DFT results

* GdCuO$_{2}$ (space group #166), (11$\bar{2}$0) face, 7.2 Å thick film: HISS maximum atom-resolved spin moment 6.909 Bohr magnetons
* Li$_{4}$NpO$_{5}$ (space group #87): hybrid DFT (HSE06) maximum atom-resolved spin moment 1.219 Bohr magnetons
* Ga$_{4}$Al$_{2}$N$_{5}$P (space group #8), neutral Ga vacancy (site 3 of 4), simulation box of 36 atoms: r²SCAN+D4 maximum atom-resolved spin moment 0.521 Bohr magnetons
* OsHCl$_{6}$ (space group #12): rev-vdW-DF2 maximum atom-resolved spin moment 1.746 Bohr magnetons
* VOBr2 (space group Immm), sheet, 1 layer: HSE06+D3(BJ) maximum atom-resolved spin moment 0.904 Bohr magnetons
* MnTeMoO$_{6}$ (space group #18), 2D sheet, 2-layer: DFT (r2SCAN) (remark: not the ground state) maximum atom-resolved spin moment 4.341 Bohr magnetons
* Ba$_{3}$CrO$_{5}$ (space group #140): DFT (r2SCAN) maximum atom-resolved spin moment 1.569 Bohr magnetons
* CeGaO3 (space group Pnma): hybrid DFT (HSE06) maximum atom-resolved spin moment 0.940 Bohr magnetons
* Fe$_{3}$Co$_{2}$Pt (space group #164), (10$\bar{1}$0) face, 14.0 Å thick film: hybrid DFT (HSE06) (remark: doubtful: the result may have an error that comes from the set-up or the analysis) maximum atom-resolved spin moment 3.439 Bohr magnetons
* NaCaCrH$_{6}$ (space group #216): DFT (r2SCAN) maximum atom-resolved spin moment 2.913 Bohr magnetons
* K$_{4}$Na$_{2}$AsBi (space group #187), substitutional S on the As site, 1 of 4 replaced: hybrid DFT (HSE06) maximum atom-resolved spin moment 0.011 Bohr magnetons
* GdBiO$_{3}$ (space group #8): DFT (r2SCAN) maximum atom-resolved spin moment 6.906 Bohr magnetons
* Ra$_{2}$LaOsO$_{6}$ (space group #225), (110) face, 9.1 Å thick film: hybrid DFT (HSE06) (remark: not the ground state) maximum atom-resolved spin moment 1.684 Bohr magnetons
* SrFe$_{2}$OSe$_{2}$ (space group #59): r²SCAN+rVV10 (remark: not the ground state) maximum atom-resolved spin moment 3.326 Bohr magnetons [experiment: ordered moment = 3.46 μB (for Fe, 10 K, neutron powder diffraction)]
* BaMnPtO$_{6}$ (space group #149), (11$\bar{2}$0) face, 7.7 Å thick film: DFT (r2SCAN) maximum atom-resolved spin moment 2.568 Bohr magnetons
* Tl$_{3}$FeCl$_{5}$ (space group #69): BLYP+U maximum atom-resolved spin moment 3.628 Bohr magnetons